Relaxed structures from a DFT study of F on O's site in BeO (P63mc)

They can include metastable forms and reference structures, such as a clean host or a free molecule. Learned potentials proposed many of the starting structures, and made any amorphous part.

A periodic cell (Be52FO51, charge -1), relaxed in r2SCAN with forces of up to 0.23 eV/Å left:
104
Lattice="6.7271 6.991 0 -2.6908 9.3213 0 4.0363 2.3303 8.741" pbc="T T T"
Be 1.327 3.88 0.001
Be -0.001 6.215 0.018
Be 1.344 8.546 0.019
Be -1.352 8.568 0.019
Be -0.023 10.87 0.015
Be 2.697 10.87 0.019
Be 5.399 10.868 0.01
Be 1.34 13.201 0.017
Be 4.038 13.211 0.022
F 6.52 8.554 1.011
O 1.33 3.862 1.659
O 4.034 3.877 1.668
O -0.005 6.219 1.668
O 2.693 6.213 1.666
O 5.394 6.238 1.655
O 1.345 8.548 1.669
O 4.059 8.541 1.659
O -1.351 8.585 1.671
O -0.02 10.867 1.666
O 2.7 10.873 1.664
O 5.41 10.854 1.666
O 4.041 13.209 1.667
Be 2.667 3.09 2.202
Be 1.342 5.428 2.188
Be 4.048 5.449 2.187
Be -0.01 7.782 2.203
Be 2.709 7.774 2.191
Be 5.465 7.807 2.247
Be 1.341 10.098 2.196
Be 4.067 10.084 2.2
Be 2.694 12.429 2.196
Be 5.391 12.411 2.201
Be 4.044 14.79 2.197
Be 6.764 10.023 2.307
Be -1.375 10.143 2.347
O 4.038 5.431 3.843
O 1.358 5.451 3.836
O 2.687 7.778 3.844
Be 6.765 8.547 3.814
O 1.373 10.095 3.842
O 2.698 12.428 3.847
O 4.045 14.764 3.848
O 2.691 3.101 3.86
O 0.012 7.748 3.855
O 5.308 7.731 3.908
O 4.049 10.099 3.855
O 6.721 10.213 3.941
O 5.377 12.441 3.851
O 8.191 7.69 3.967
Be 1.341 3.905 4.397
Be 4.036 3.884 4.358
Be 2.691 6.229 4.359
Be 5.393 6.223 4.39
Be 1.347 8.542 4.381
Be 4.039 8.544 4.407
Be 0.03 10.855 4.409
Be 2.706 10.863 4.367
Be 5.379 10.89 4.421
Be 4.046 13.219 4.368
Be 6.735 13.197 4.381
Be 5.402 15.511 4.43
O 4.037 3.886 6.017
O 2.681 6.232 6.002
O 5.401 6.214 6.022
O 1.344 8.543 6.04
O 9.438 8.528 6.028
O 2.695 10.861 6.013
O 8.068 10.898 6.02
O 4.048 13.208 6.014
O 6.731 13.202 6.04
O 4.028 8.552 6.056
O 6.736 8.55 6.149
O 5.361 10.887 6.064
O 5.386 15.508 6.069
Be 2.64 3.077 6.485
Be 4.042 5.491 6.489
Be 2.725 12.408 6.499
Be 2.693 7.774 6.572
Be 5.42 7.791 6.554
Be 8.046 7.775 6.554
Be 1.347 10.097 6.568
Be 4.037 10.095 6.583
Be 6.723 10.071 6.555
Be 5.385 12.429 6.577
Be 8.078 12.429 6.565
Be 4.037 14.757 6.573
Be 6.729 14.755 6.581
O 4.033 5.493 8.091
O 9.338 10.049 8.069
O 2.714 12.414 8.117
O 6.716 5.428 8.224
O 8.078 7.748 8.24
O 2.684 7.771 8.225
O 5.371 7.765 8.24
O 4.027 10.102 8.233
O 6.714 10.112 8.24
O 5.379 12.438 8.229
O 8.083 12.43 8.217
O 6.733 14.753 8.231
O 8.078 17.093 8.219
Be 3.995 3.882 8.299
Be 6.725 8.543 8.739
Be 9.408 8.549 8.734
Be 8.073 10.863 8.738

A periodic cell (Be52FO51, atomic moments summing to 0.6 μB), relaxed in r2SCAN with forces of up to 0.26 eV/Å left:
104
Lattice="6.7271 6.991 0 -2.6908 9.3213 0 4.0363 2.3303 8.741" pbc="T T T"
Be -0.003 6.221 0.005
Be 1.336 8.546 0.001
Be -1.355 8.567 0.025
Be 0.007 10.875 0.003
Be 2.7 10.876 0.007
Be 5.395 10.867 0.018
Be 1.34 13.196 0.007
Be 4.042 13.205 0.012
F 6.365 8.444 1.339
O 1.368 3.94 1.632
O 2.69 6.224 1.648
O 5.353 6.186 1.641
O 3.978 8.538 1.642
O 0.084 10.865 1.64
O 4.034 3.871 1.658
O -0.006 6.235 1.656
O 1.335 8.546 1.654
O -1.357 8.621 1.68
O 5.443 10.843 1.674
O 2.73 10.876 1.655
O 4.052 13.211 1.659
Be 2.663 3.083 2.194
Be 4.017 5.41 2.182
Be 1.348 5.468 2.182
Be 5.227 7.689 2.184
Be -0.017 7.79 2.194
Be 2.658 7.768 2.187
Be 1.394 10.095 2.188
Be 4.068 10.097 2.189
Be 2.699 12.431 2.186
Be 5.395 12.418 2.192
Be 4.044 14.778 2.189
Be 6.858 10.116 2.281
Be -1.225 10.19 2.313
O 1.356 5.447 3.834
O 4.042 5.441 3.835
O 0.012 7.76 3.846
O 2.699 7.771 3.839
O 5.389 7.772 3.797
O 1.372 10.095 3.84
O 4.049 10.1 3.84
O 2.699 12.43 3.839
O 5.384 12.438 3.843
O 4.042 14.763 3.838
O 2.702 3.108 3.853
O 8.139 7.722 3.925
O 6.723 10.152 3.898
Be 6.77 8.557 4.312
Be 1.358 3.901 4.385
Be 4.044 3.886 4.364
Be 2.695 6.22 4.368
Be 5.394 6.218 4.365
Be 1.354 8.544 4.379
Be 4.044 8.554 4.374
Be 0.035 10.871 4.396
Be 2.704 10.875 4.371
Be 5.376 10.894 4.394
Be 4.041 13.211 4.368
Be 6.736 13.203 4.375
Be 5.399 15.509 4.403
O 4.04 3.887 6.019
O 2.693 6.22 6.016
O 5.388 6.22 6.009
O 1.351 8.544 6.031
O 4.039 8.548 6.021
O 6.731 8.545 6.007
O 9.432 8.533 6.027
O 2.695 10.876 6.022
O 5.369 10.883 6.037
O 8.069 10.887 6.018
O 4.039 13.207 6.019
O 6.733 13.205 6.028
O 5.386 15.516 6.044
Be 2.669 3.093 6.511
Be 4.04 5.455 6.529
Be 5.391 7.776 6.544
Be 8.069 7.759 6.545
Be 6.72 10.096 6.542
Be 2.703 12.425 6.538
Be 2.696 7.768 6.564
Be 1.354 10.096 6.566
Be 4.033 10.101 6.568
Be 5.386 12.432 6.563
Be 8.078 12.432 6.56
Be 4.037 14.756 6.561
Be 6.734 14.755 6.571
O 9.364 10.066 8.126
O 4.038 5.438 8.178
O 6.721 5.433 8.208
O 2.695 7.762 8.217
O 5.375 7.774 8.196
O 8.06 7.754 8.202
O 4.02 10.107 8.22
O 6.708 10.094 8.197
O 2.68 12.438 8.195
O 5.389 12.429 8.207
O 8.081 12.426 8.213
O 6.733 14.759 8.219
O 8.074 17.092 8.219
Be 3.982 3.866 8.523
Be 5.383 6.222 8.732
Be 6.719 8.542 8.735
Be 9.399 8.527 8.719
Be 8.046 10.867 8.718
